Calculated properties

Q: What does r2SCAN give for the neutral V_La defect in LaPt4Zn (space group F-43m) (24-atom simulation cell)?
A: The DOS within ~0.4 eV of EF is 0.612 states/eV per atom.

Q: What does r2SCAN give for the Li_Mo defect in MoP2 (molybdenum diphosphide) (space group Cmc21) (1/12 substitution)?
A: The DOS within ~0.4 eV of EF is 0.197 states/eV per atom.

Task: estimate the r2SCAN+rVV10 result for the neutral In_i defect in La10In3Sb3 (space group P-62m) (32-atom simulation cell).
Answer: DOS within ~0.4 eV of EF 0.940 states/eV per atom

Q: What does r2SCAN+rVV10 give for the S_Cl defect (4-fold site) in ordered Rb0.5Li0.5Cl (space group Cmcm) (1/24 substitution)?
A: The substitution energy E_sub is 3.26 eV.

Q: What does PBEsol+D3(BJ) give for the Se_As defect (site 1 of 2) in ordered GaAs0.75Sb0.25 (space group Pmm2) (1/12 substitution) (remark: doubtful: it includes the strain energy of another functional's geometry)?
A: The substitution energy E_sub is 0.30 eV.

Q: What does r2SCAN give for the Bi_Mg defect in orthorhombic magnesium germanium nitride (25% Bi doping)?
A: The calculated largest energy gap near the Fermi level is 1.301 eV and the calculated energy separation between the highest filled and lowest empty states is 0.000 eV.
Measurements on MgGeN2 (Pna21) find a band gap of 4.28 eV (film, optical transmittance).

Task: estimate the HSE06 result for the neutral V_Te defect (next to 2 Sn and 3 Y) in YAgSnTe3 (space group P21/m) (pure-element reservoirs, 24-atom supercell) (remark: doubtful: it includes the strain energy of another functional's geometry).
Answer: ΔEf 3.03 eV

Task: estimate the PBEsol result for AuCu2Mg (space group F222).
Answer: DOS within ~0.4 eV of EF 0.301 states/eV per atom, arithmetic mean of the Voigt and Reuss shear moduli 38.45 GPa, Young's modulus (Voigt–Reuss–Hill average) 104.5 GPa, ν_VRH 0.359, vL (polycrystal) 4.138 km s⁻¹ and transverse acoustic velocity vT in polycrystalline form 1.941 km s⁻¹

Task: estimate the HSE06 result for the (010) surface of Sc2Pt4AlGe (space group Amm2) (8.8 Å film) (remark: doubtful: it includes the strain energy of another functional's geometry).
Answer: specific surface energy 1.80 J m⁻²

Task: estimate the PBEsol result for the (0001) surface of Fe2Co2Al (space group R-3m) (8.3 Å film).
Answer: calculated band gap 0.00 eV

Q: What does HSE06 give for Mg2HfO4 (space group C2/m)?
A: The a-axis length is 10.99 Å, the unit-cell parameter b is 3.304 Å, the c lattice constant is 5.133 Å, the D_calc is 5.408 g/cm^3, the ⟨dNN⟩ is 1.978 Å and the lattice parameter β (conventional cell) is 106.4 degrees.

Q: What does PBEsol give for a (001) film of La5RuTe4 (about 10 Å thick (on the ordered crystal's own axes), with Ti for the outermost Ru)?
A: The net spin moment is 0.23 μB/atom.